| Compound | Symmetry | Case | Functional | Remark | Result | measured |
|---|---|---|---|---|---|---|
| orthorhombic MoWGe2Si2 | No. 65 | - | DFT-PBE | - | V/N 14.5 A^3/atom | - |
| Ru2Co5Ge2Si2 | P3m1 | - | DFT-PBEsol | - | near-Fermi-level density of states (DOS, window half-width ≈ 0.4 eV) 1.022 states/eV per atom; near-EF spin polarization -18.27 %; largest on-site spin moment 1.233 Bohr magnetons | - |
| hexagonal AlGaIn2O6 | No. 187 | - | DFT-PBEsol | - | calculated electronic band gap 1.79 eV | - |
| BaPbTi2O6 | Imm2 | -0.5% biaxial strain in the (001) plane | DFT-PBE | - | unit-cell parameter a 5.723 angstrom; lattice constant b 7.829 angstrom; c-axis lattice parameter 5.884 angstrom; density 6.755 g/cc; mean nearest-neighbour (NN) spacing 2.016 angstrom; smallest first-neighbour distance of titanium 1.836 angstrom | - |
| hexagonal SnGe | No. 187 | +2% biaxial strain in the (11-20) plane | DFT-PBEsol | - | out-of-plane strain normal to (11-20) -1.098 % | - |
| orthorhombic NbPb2ScO6 | No. 25 | - | MS2 | - | ΔEf -2.38 eV/atom | - |
| tetragonal Hf2CTe2 | No. 139 | - | DFT (LDA) | doubtful | near-Fermi-level density of states (DOS, window half-width ≈ 0.2 eV) 0.255 states/eV per atom | - |
| rhombohedral AgHF2 | No. 166 | - | DFT-r2SCAN | - | Voigt–Reuss–Hill shear modulus 1.95 GPa; VRH Young's modulus 5.78 GPa; c11 45.02 GPa; c12 42.35 GPa; c13 49.96 GPa | - |
| full-Heusler AlFe2Nb | - | +1.5% biaxial strain in the (001) plane | PET-OMat-S (machine-learned potential) | - | V/N 13.2 A^3/atom | - |
| tetragonal Pd2Fe3 | No. 139 | - | EAM (force field) | - | softest optical mode frequency at q = 0 (negative if unstable) 124.0 cm⁻¹ | - |
| L10 CoPt | P4/mmm | - | LDA (VWN) | - | magnetic moment per atom 1.08 μ_B/atom | net moment = 1.2 μB/atom |
| hexagonal SiC | No. 186 | +0.8% biaxial strain in the (0001) plane | GFN1-xTB (tight binding) | - | V/N 11.4 A^3/atom | unstrained SiC (51-layer polytype, R3m): volume = 10.34 Å³/atom (diffraction) |
| NbHfS4 | - | isolated sheet | DFT-PBEsol | - | work function φ 5.39 eV | - |
| ZrTaCSi | R3m | - | SevenNet-0 (machine-learned potential) | - | softest optical mode frequency at q = 0 (negative if unstable) 129.1 cm⁻¹ | - |
| trigonal GaAgOS | No. 156 | at 5 GPa | DFT-PBEsol | doubtful | ⟨vF⟩ 2.873 10⁵ m/s | - |
| trigonal MoSSe | No. 156 | - | DFT-r2SCAN | doubtful: it includes the strain energy of another functional's geometry | ΔEf -0.84 eV/atom | - |